DFT results

1. trigonal Mn₅Sb₃O₁₄ [P31m, No. 157]: PBE+U highest spin magnetic moment among all atomic sites 3.920 μB
2. cubic lithium thallium chromium fluoride LiTl₂CrF₆ [Fm3̄m, No. 225]: DFT-r2SCAN highest spin magnetic moment among all atomic sites 2.870 μB
3. monoclinic lead vanadium oxide PbV₃O₇ [P2₁/m, No. 11]: PBE+U highest spin magnetic moment among all atomic sites 1.080 μB
4. TiFeO3 [R3c], at 5 GPa: DFT-PBEsol highest spin magnetic moment among all atomic sites 3.361 μB [lab value: TiFeO3 (R-3) at ambient pressure: ordered moment 4 μB (for Fe, approximate, neutron diffraction)]
5. monoclinic cobalt manganese vanadium oxide CoMnV₂O₇ [C2, No. 5], -3% uniaxial strain along [010]: DFT-PBEsol highest spin magnetic moment among all atomic sites 3.510 μB, E_strained − E_unstrained 2.377 meV atom⁻¹, σ (uniaxial, tension positive) -2.130 GPa
6. orthorhombic sodium cobalt chromium oxide NaCoCrO₄ [Pmmn, No. 59]: PBE+U highest spin magnetic moment among all atomic sites 2.110 μB
7. monoclinic tin chromium oxide SnCr₃O₇ [P2₁/m, No. 11]: PBE+U highest spin magnetic moment among all atomic sites 2.750 μB
8. orthorhombic thallium nickel gallium fluoride Tl₂NiGaF₇ [Imma, No. 74]: DFT-r2SCAN highest spin magnetic moment among all atomic sites 1.780 μB
9. hexagonal barium strontium cobalt fluoride Ba₂Sr₂Co₃F₁₄ [P6̄2m, No. 189]: DFT-r2SCAN highest spin magnetic moment among all atomic sites 2.730 μB
10. Mn3TeO6 [R-3], +2% biaxial strain in the (0001) plane, other dimensions held: DFT-PBE (remark: not the ground state) highest spin magnetic moment among all atomic sites 4.469 μB, E_strained − E_unstrained 7.242 meV atom⁻¹, mean biaxial stress (tension positive) 4.814 GPa
11. tetragonal sodium lanthanum manganese oxide NaLaMn₂O₆ [P4/mmm, No. 123]: DFT-PBEsol (remark: not the ground state) highest spin magnetic moment among all atomic sites 2.627 μB
12. monoclinic Fe₃Rb₂GeF₁₂ [C2/m, No. 12]: PBE+U highest spin magnetic moment among all atomic sites 3.780 μB
13. Cs3Cr2O2F7 [C2/c]: DFT-r2SCAN highest spin magnetic moment among all atomic sites 2.090 μB
14. Ni₂SiO₄ spinel, spins ferromagnetic: LDA (VWN) highest spin magnetic moment among all atomic sites 1.558 μB [lab value: Ni2SiO4 (Pnma): ordered moment 2.03 μB (for Ni, 2 K, neutron powder diffraction)]
15. rhombohedral titanium yttrium scandium oxide TiYSc₂O₆ [R32, No. 155], at 15 GPa: DFT-PBE highest spin magnetic moment among all atomic sites 0.860 μB
16. monoclinic vanadium manganese oxide V₃Mn₉O₁₆ [C2, No. 5]: PBE+U highest spin magnetic moment among all atomic sites 4.560 μB